With PBEsol+U, we obtain for ZnSr3O4 (space group Pm-3m) a calculated E_gap of 0.00 eV.
With DFT-HSE06, we obtain for Sc2SiSe (space group R-3m) (-1.5% uniaxial strain along [11-20]) a calculated E_gap of 0.00 eV.
With HSEsol+SOC, we obtain for MnTa2 (space group I4/mmm) a calculated E_gap of 0.00 eV.
With DSH, we obtain for ScInPbBr6 (space group P312) a calculated E_gap of 4.26 eV.
Experiment gives Nb3Se4 (P63/m) a band gap of 0 eV (a metal, no gap). Calculations on Nb3Se4 (space group P63/m) with DFT-PBEsol yield a calculated E_gap of 0.00 eV.
Calculations on ZnCu2O3 (space group Cmmm) with HISS yield a calculated E_gap of 0.00 eV.
With PBEsol+U, we obtain for dimagnesium diphosphate (Mg2P2O7) (space group P21/c) (on the lattice of Fe2P2O7) a calculated E_gap of 5.24 eV.
Calculations on V4Ag3CuO12 (space group Immm) (+1.5% biaxial strain in the (001) plane) with DFT-PBEsol yield a calculated E_gap of 0.00 eV.
With r²SCAN+SOC, we obtain for ZnPd6Ta (space group P4/mmm) (at 6 GPa) a calculated E_gap of 0.00 eV.
Calculations on GaIn5Se6 (space group Cm) (+2% biaxial strain in the (001) plane, other dimensions held) with N12-SX yield a calculated E_gap of 0.98 eV.
Calculations on NbZr2Si2 (space group P4/mbm) (-2.4% uniaxial strain along [110]) with PBEsol+DMFT yield a calculated E_gap of 0.00 eV.
With DFT-r2SCAN, we obtain for HgPb2O2Cl2 (space group C2/m) a calculated E_gap of 2.68 eV.
Calculations on C5H5ClIN (space group P21/m) (-1.5% uniaxial strain along [001]) with evGW0@PBEsol yield a calculated E_gap of 4.83 eV.
With DFT-PBEsol, we obtain for Cr2B3 (space group Cmcm) (+0.5% uniaxial strain along [010]) a calculated E_gap of 0.00 eV.
With DD-PBE0, we obtain for sodium aluminum hexafluoride (Na3AlF6) (space group I4/mmm) (at 10 GPa) a calculated E_gap of 12.10 eV.
Calculations on Mg4SSe2Te (space group C222) (+1.6% uniaxial strain along [001]) with DFT-HSE06 yield a calculated E_gap of 3.21 eV.